DFT results

We ran optB88-vdW on CoAs2 in Pnnm and found that its D(E) averaged from about 0.2 eV below to about 0.2 eV above E_F is 0.370 states/eV per atom and its structural energy difference relative to the P21/c form is 19.01 meV/atom.
We ran LAK on CoNi2Cu in P2/m ((010)-plane biaxial strain: -3.6%) and found that its D(E) averaged from about 0.2 eV below to about 0.2 eV above E_F is 0.726 states/eV per atom, its average band velocity magnitude at E_F is 3.498 10⁵ m/s, its spin polarisation in the vicinity of the Fermi level is -66.53 % and its largest on-site spin moment is 1.948 Bohr magnetons.
When Mo6CaS8 in R-3 (+0.8% uniaxial strain along [0001]) is calculated with PET-OMat-S (machine-learned potential), the mean atomic volume is 18.8 Å^3/atom.
We ran rev-vdW-DF2 on SbGe2BiSe5 in P3m1 and found that its mean atomic volume is 25.9 Å^3/atom.
We ran DFT-r2SCAN on W3MoGeSi7 in Cm (+2.4% biaxial strain in the (001) plane, other dimensions held) and found that its nearest-neighbor distance averaged over all atoms is 2.624 Å, its smallest first-neighbour distance of germanium is 2.637 Å and its longest Ge bond length in the first coordination shell is 2.733 Å.
When cubic perovskite NaSbO3 is calculated with DFT-r2SCAN, the mean atomic volume is 11.9 Å^3/atom. As measured, NaSbO3 (R-3) has a volume of 12.92 Å³/atom (diffraction).
When RbMn3F10 in Pmma is calculated with PBE+U, the largest on-site spin moment is 4.130 Bohr magnetons.
We ran vdW-DF-cx on MoSSe in P-6m2 and found that its computed band-gap energy is 0.67 eV. Experiment gives MoSSe (P3m1) an optical gap of 1.68 eV (film, 1 layer, photoluminescence).